DFT results

NbPtS3Se [No. 156]
functional: hybrid DFT (HSE06)
calculated band gap: 0.00 eV

Pt2NiRu5 [No. 139], in the Co2NiRu5 lattice
functional: WC
calculated band gap: 0.00 eV

NbPd4 [No. 87], biaxially strained by -0.5% in the (001) plane
functional: hybrid DFT (HSE06)
calculated band gap: 0.00 eV

MgTi3N [No. 221]
functional: vdW-DF
calculated band gap: 0.00 eV

Ca2Au [Cmce]
functional: r2SCAN+SOC
calculated band gap: 0.00 eV

half-Heusler MgPtSb [F-43m], +1% biaxial strain in the (110) plane
functional: LAK
calculated band gap: 0.00 eV

Cd5SSeTe3 [No. 160]
functional: r2SCANh
calculated band gap: 1.08 eV

cubic InN, +1.6% (001) biaxial strain, out-of-plane dimension fixed
functional: hybrid DFT (HSE06)
calculated band gap: 0.38 eV
experiment: unstrained InN (zincblende, F-43m): band gap 0.61 eV (direct)

AgGeNO [No. 59]
functional: hybrid DFT (HSE06)
remark: doubtful: it relaxed to a cell whose proportions differ from the given one's by over 8%
calculated band gap: 0.00 eV

LiO [No. 189], pressure: 3 GPa
functional: EV93
calculated band gap: 2.27 eV
experiment: LiO (P63/mmc) at ambient pressure: optical gap 3.0 eV (powder, 295 K, UV/Vis diffuse reflectance)

In2As [P63/mmc]
functional: hybrid DFT (HSE06)
calculated band gap: 0.00 eV

Ti3Ta2Zn [No. 65]
functional: hybrid DFT (HSE06)
calculated band gap: 0.00 eV